When Hg2S2SeZn in I-4m2 is calculated with PET-OMAD-S (machine-learned potential), the isotropic shear modulus μ (Hill approximation) is 17.25 GPa, the Young's modulus E in the Hill approximation is 47.23 GPa, the elastic modulus C11 is 90.86 GPa, the elastic modulus C12 is 35.07 GPa, the elastic modulus C13 is 53.40 GPa and the elastic modulus C33 is 77.42 GPa. When AuCu2 in P-3m1 (uniaxial strain ∥ [0001]: -1%) is calculated with PET-OMAD-S (machine-learned potential), the V/N is 14 Å³ per atom. When ordered Al0.75Ga0.25As in P-43m (-2.25% biaxial (111) strain at constant perpendicular cell length) is calculated with PBE+D3(BJ), the elastic strain energy is 13.94 meV atom⁻¹ and the half-trace of the in-plane stress tensor (compression negative) is -4.416 GPa. When Co8Nb3Ti in P-4m2 (under biaxial strain of -1.5% in the (001) plane) is calculated with MACE-MPA-0 (machine-learned potential), the V/N is 13 Å³ per atom. When KMgNiF6 in Imma is calculated with PBE+U, the V/N is 15 Å³ per atom. We ran PBE on Co3Mn in P4/mmm (under biaxial strain of +2% in the (001) plane) and found that its magnetization M is 2.1 μ_B/atom. Experimentally, unstrained Co0.75Mn0.25 (alloy, Fm-3m) has a saturation moment per atom of 0.5 μB (magnetisation). When K2MgHfO4 in C2/m (+1% uniaxial strain along [001]) is calculated with PBEsol, the harmonic average of the effective mass of holes over crystal directions is 2.019 m₀, the elastic strain energy is 0.560 meV atom⁻¹ and the uniaxial stress (tension positive) is 1.519 GPa. We ran PET-MAD-S 1.6 (machine-learned potential) on orthorhombic La2O5Ti (under biaxial strain of +1% in the (001) plane) and found that its V/N is 16 Å³ per atom. Experimentally, unstrained La2O5Ti (Pnma) has a volume of 15.46 Å³/atom (293 K, diffraction). When ScSn2TaO6 in Pmm2 is calculated with LDA, the calculated minimum direct band gap is 2.156 eV. We ran LDA on CdI2-type iron(II) bromide (uniaxial strain ∥ [11-20]: -0.5%) and found that its magnetization M is 1.3 μ_B/atom. As measured, unstrained FeBr2 (P-3m1) has a saturation moment per atom of 1.416 μB (in a saturating field, 4.2 K, magnetization above the metamagnetic transition at 3.15 T). We ran LDA+SOC on WIr in Pm-3m and found that its DOS within ~0.2 eV of E_F is 1.618 states/eV per atom and its mean Fermi speed is 3.988 10⁵ m/s. We ran SevenNet-0 (machine-learned potential) on B2GeO6Pb in R-3 (under biaxial strain of -1.5% in the (0001) plane) and found that its V/N is 11 Å³ per atom. We ran r²SCAN+D3(BJ) on Al2Ga6Te3Se3S2 in Pm (at 1.5 GPa) and found that its d_max from Se to its first coordination shell is 2.514 Å and its (V − V_0)/V_0 is -4.644 %. When Al2NP in P3m1 (-1% biaxial strain in the (0001) plane) is calculated with LDA, the V/N is 14 Å³ per atom. When KLaZr2O6 in Pmm2 is calculated with HSE06@PBE, the calculated bandgap energy is 5.3 eV. We ran PBEsol on magnesium diselenite in C2/c and found that its mass density is 4.113 g/cm3, its average nearest-neighbour interatomic distance is 1.757 Å, its unit-cell edge length a is 7.933 Å, its cell length b is 10.66 Å, its length of lattice vector c is 5.575 Å and its interaxial angle β in the conventional cell is 116.0 deg. When CoPtRuSi6 in Imm2 is calculated with LAK, the V/N is 14 Å³ per atom. We ran r2SCAN on O9Pb3Ti2Zr in Pm (uniaxial strain ∥ [010]: -1.5%) and found that its V/N is 14 Å³ per atom. We ran GW (G0W0@PBE) on WCrSe4 in P-6m2 and found that its calculated bandgap energy is 0.9 eV. We ran LDA on PbHg4Se5 in Imm2 and found that its harmonic average of the effective mass of holes over crystal directions is 1.878 m₀. We ran LDA on NbO5Ta in P2/m (at 20 gigapascals) and found that its harmonic average of the effective mass of holes over crystal directions is 2.481 m₀. When CsGe3O9V in P-6c2 is calculated with PBE+U, the unit-cell edge length a is 7.148 Å and the length of lattice vector c is 10.03 Å. When BiCo2Ti in Fm-3m is calculated with LDA, the mass density is 11.22 g/cm3, the average nearest-neighbour interatomic distance is 2.621 Å, the unit-cell edge length a is 6.053 Å and the average of the 8 shortest interatomic distances from the Bi site is 2.621 Å. We ran PET-OMat-S (machine-learned potential) on N4PbSi2 in Pm (at 10 gigapascals) and found that its V/N is 12 Å³ per atom. We ran PBEsol on MoO9Te2 in P-3m1 (at 6 gigapascals) and found that its electron band mass is 0.26 m₀. When Hf2N4Si in I-42d is calculated with HSE06, the calculated bandgap energy is 2.7 eV. We ran PBE on GePd5PtSi2 in Amm2 (using the Pd5NiGeSi2 cell parameters) and found that its DOS within ~0.2 eV of E_F is 0.195 states/eV per atom. We ran r2SCAN on ordered Ta0.5Nb0.5C in P-6m2 and found that its DOS within ~0.2 eV of E_F is 0.353 states/eV per atom and its mean Fermi speed is 4.707 10⁵ m/s. We ran r2SCAN on Al3BN4 in P-43m (under biaxial strain of +3.6% in the (001) plane) and found that its calculated bandgap energy is 3.6 eV. When GeHf2 in I4/mcm (under biaxial strain of +2% in the (001) plane) is calculated with optB88-vdW (remark: doubtful), the elastic strain energy is 12.61 meV atom⁻¹. When AlGaIn2O6 in Cm is calculated with PBEsol (remark: without LO-TO splitting), the highest phonon wavenumber at q = 0 (without LO–TO splitting) is 747 cm-1. When Sc2InGaO6 in Cm is calculated with PBE (remark: doubtful: it includes the strain energy of another functional's geometry), the heat of formation is -2.6 eV atom⁻¹.